DFT results

Br2 Cl1 Cs1 Sc1 (No. 123) ((110) plane strained biaxially by +1.5%) was studied in PET-MAD-S 1.6 (machine-learned potential), where its atomic volume equals 30.9 Å³ per atom.

Within PBEsol, B1 P1 (No. 187) is found to have an atomic volume of 10.2 Å³ per atom. In the lab, B1 P1 (F-43m) shows a volume of 11.77 Å³/atom (diffraction).

VCl2 (C2/m) was studied in rVV10, where its atomic volume equals 21.1 Å³ per atom.

Ge1 Hf1 O4 (No. 65) was studied in PBE, where its atomic volume equals 11.2 Å³ per atom. As measured, Ge1 Hf1 O4 (I41/a) has a volume of 10.34 Å³/atom (diffraction).

Within r2SCAN, ilmenite-type LiNbO3 (No. 148) is found to have an atomic volume of 11.2 Å³ per atom. When LiNbO3 (R-3) is measured, the volume is 11.26 Å³/atom (diffraction).

Re1 S2 Te2 W1 (No. 187) was studied in LDA, where its atomic volume equals 20.6 Å³ per atom.

Within r2SCAN, Ag (Fm-3m) is found to have an atomic volume of 17.3 Å³ per atom. In the lab, it shows a volume of 16.87 Å³/atom (diffraction).

Within PBE, Mg2BiSbN4 (I-4m2) is found to have an atomic volume of 13.1 Å³ per atom.

Within rigid-ion Morse (force field), Ba2 O6 Sn1 Ti1 (No. 123) (+1.5% uniaxial strain parallel to [100]) is found to have an atomic volume of 13.5 Å³ per atom.

F2 Hf1 N2 Ti1 (No. 115) was studied in TPSS, where its atomic volume equals 10.7 Å³ per atom.

Au1 Cu3 Sn4 (No. 10) ((001) plane strained biaxially by +0.8%) was studied in SevenNet-0 (machine-learned potential), where its atomic volume equals 20.5 Å³ per atom.

Br4 Cu5 F1 (No. 139) (at 9 GPa) was studied in WC, where its atomic volume equals 16.4 Å³ per atom.

Within LDA, Br2 Ni1 (No. 164) is found to have an atomic volume of 21.4 Å³ per atom. In the lab, Br2 Ni1 (R-3m) shows a volume of 24.21 Å³/atom (diffraction).

Within optB88-vdW, Mo1 Ti1 (No. 65) is found to have an atomic volume of 15.8 Å³ per atom.

Within PBE, Al3 Ga1 N4 (No. 215) is found to have an atomic volume of 11.1 Å³ per atom.

Within PBE, B4 Co4 Gd1 (No. 137) (+2.4% uniaxial strain parallel to [110]) is found to have an atomic volume of 9.9 Å³ per atom.